G0W0 from r2SCAN gives Mg2Ge2As3P (space group C2) (start: r²SCAN) a lowest direct Eg^QP (G0W0 from r2SCAN) of 2.06 eV and a G₀W₀/r²SCAN gap difference Eg(direct) − Eg(fundamental) of 0.00 eV.
G0W0 from r2SCAN predicts that Ba2AuScO4 (space group P4/mmm) (start: r²SCAN) has a lowest direct Eg^QP (G0W0 from r2SCAN) of 3.56 eV and a G₀W₀/r²SCAN gap difference Eg(direct) − Eg(fundamental) of 0.09 eV.
G0W0 from r2SCAN predicts that wurtz-stannite SnCdLi2S4 (start: r²SCAN) has a lowest direct Eg^QP (G0W0 from r2SCAN) of 3.76 eV and a G₀W₀/r²SCAN gap difference Eg(direct) − Eg(fundamental) of 0.00 eV. As measured, it has a band gap of 3.26 eV (orthorhombic).
G0W0 from r2SCAN gives cubic silicon dicarbodiimide (space group Pn-3m) (start: r²SCAN) a lowest direct Eg^QP (G0W0 from r2SCAN) of 6.99 eV and a G₀W₀/r²SCAN gap difference Eg(direct) − Eg(fundamental) of 0.00 eV.
G0W0 from r2SCAN gives orthorhombic GaZnON (space group Pca2_1) (start: r²SCAN) a lowest direct Eg^QP (G0W0 from r2SCAN) of 3.00 eV and a G₀W₀/r²SCAN gap difference Eg(direct) − Eg(fundamental) of 0.00 eV.
G0W0 from r2SCAN gives triclinic ordered CaZr0.5Ti0.5GeO5 (space group P-1) (start: r²SCAN) a lowest direct Eg^QP (G0W0 from r2SCAN) of 5.73 eV and a G₀W₀/r²SCAN gap difference Eg(direct) − Eg(fundamental) of 0.09 eV.
G0W0 from r2SCAN predicts that Be2GeSiN4 (space group Pmn21) (start: r²SCAN) has a lowest direct Eg^QP (G0W0 from r2SCAN) of 6.55 eV and a G₀W₀/r²SCAN gap difference Eg(direct) − Eg(fundamental) of 0.00 eV.
G0W0 from r2SCAN gives orthorhombic TaRbB2O6 (space group Pmn2_1) (start: r²SCAN) a lowest direct Eg^QP (G0W0 from r2SCAN) of 6.56 eV and a G₀W₀/r²SCAN gap difference Eg(direct) − Eg(fundamental) of 0.35 eV.
G0W0 from r2SCAN predicts that tetragonal ordered CdSn0.5Si0.5As2 (space group I-4) (start: r²SCAN) has a lowest direct Eg^QP (G0W0 from r2SCAN) of 0.90 eV and a G₀W₀/r²SCAN gap difference Eg(direct) − Eg(fundamental) of 0.00 eV.
G0W0 from r2SCAN predicts that monoclinic ordered ZnSiSb0.5As1.5 (space group C2) (start: r²SCAN) has a lowest direct Eg^QP (G0W0 from r2SCAN) of 1.50 eV and a G₀W₀/r²SCAN gap difference Eg(direct) − Eg(fundamental) of 0.00 eV.
G0W0 from r2SCAN predicts that tetragonal Ga2MgGeN4 (space group I-42m) (start: r²SCAN) has a lowest direct Eg^QP (G0W0 from r2SCAN) of 3.81 eV and a G₀W₀/r²SCAN gap difference Eg(direct) − Eg(fundamental) of 0.00 eV.
G0W0 from r2SCAN gives monoclinic MoYN3 (space group C2/c) (start: r²SCAN) a lowest direct Eg^QP (G0W0 from r2SCAN) of 3.29 eV and a G₀W₀/r²SCAN gap difference Eg(direct) − Eg(fundamental) of 0.16 eV.
G0W0 from r2SCAN predicts that rhombohedral lanthanum tungsten nitride (space group R3c) (start: r²SCAN) has a lowest direct Eg^QP (G0W0 from r2SCAN) of 2.13 eV and a G₀W₀/r²SCAN gap difference Eg(direct) − Eg(fundamental) of 0.18 eV. Measurements on it find a smallest direct gap of 2.2 eV (powder).
G0W0 from r2SCAN gives Sc2Ti2O7 (space group C2/m) (start: r²SCAN) a lowest direct Eg^QP (G0W0 from r2SCAN) of 6.08 eV and a G₀W₀/r²SCAN gap difference Eg(direct) − Eg(fundamental) of 0.11 eV.
G0W0 from r2SCAN gives TiNF (space group Pmmn) (start: r²SCAN) a lowest direct Eg^QP (G0W0 from r2SCAN) of 1.87 eV and a G₀W₀/r²SCAN gap difference Eg(direct) − Eg(fundamental) of 0.00 eV.
G0W0 from r2SCAN predicts that rhombohedral magnesium orthotellurate (space group R-3) (start: r²SCAN) has a lowest direct Eg^QP (G0W0 from r2SCAN) of 6.59 eV and a G₀W₀/r²SCAN gap difference Eg(direct) − Eg(fundamental) of 0.25 eV.
G0W0 from r2SCAN predicts that rhombohedral In2C3N6 (space group R-3c) (start: r²SCAN) has a lowest direct Eg^QP (G0W0 from r2SCAN) of 4.26 eV and a G₀W₀/r²SCAN gap difference Eg(direct) − Eg(fundamental) of 0.00 eV.
G0W0 from r2SCAN gives Ba2Ti3Nb4O18 (space group P21/c) a lowest direct Eg^QP (G0W0 from r2SCAN) of 4.64 eV and a G₀W₀/r²SCAN gap difference Eg(direct) − Eg(fundamental) of 0.06 eV.
G0W0 from r2SCAN gives monoclinic Ba2SiSe4 (space group P2_1/m) (start: r²SCAN) a lowest direct Eg^QP (G0W0 from r2SCAN) of 4.01 eV and a G₀W₀/r²SCAN gap difference Eg(direct) − Eg(fundamental) of 0.00 eV.
G0W0 from r2SCAN predicts that zinc-blende aluminum monophosphide (start: r²SCAN) has a lowest direct Eg^QP (G0W0 from r2SCAN) of 4.46 eV and a G₀W₀/r²SCAN gap difference Eg(direct) − Eg(fundamental) of 1.81 eV. In experiments on AlP (F-43m), the smallest direct gap is 3.62 eV (zincblende, 298 K).
G0W0 from r2SCAN predicts that tetragonal SnMgTl2Se4 (space group I-42m) (start: r²SCAN) has a lowest direct Eg^QP (G0W0 from r2SCAN) of 1.57 eV and a G₀W₀/r²SCAN gap difference Eg(direct) − Eg(fundamental) of 0.00 eV.
G0W0 from r2SCAN gives rhombohedral thorium nitride fluoride (space group R-3m) (start: r²SCAN) a lowest direct Eg^QP (G0W0 from r2SCAN) of 3.82 eV and a G₀W₀/r²SCAN gap difference Eg(direct) − Eg(fundamental) of 0.00 eV. Experiment gives it a band gap of 3.0 eV (approximate experimental value).
G0W0 from r2SCAN gives cubic lutetium aluminium garnet (space group Ia-3d) (start: r²SCAN) a lowest direct Eg^QP (G0W0 from r2SCAN) of 7.74 eV and a G₀W₀/r²SCAN gap difference Eg(direct) − Eg(fundamental) of 0.03 eV. In the lab, it shows a band gap of 7.0 eV (garnet).
G0W0 from r2SCAN predicts that orthorhombic Nd3S2Br5 (space group Pnma) (remark: 4f levels left out) has a lowest direct Eg^QP (G0W0 from r2SCAN) of 4.77 eV and a G₀W₀/r²SCAN gap difference Eg(direct) − Eg(fundamental) of 0.02 eV.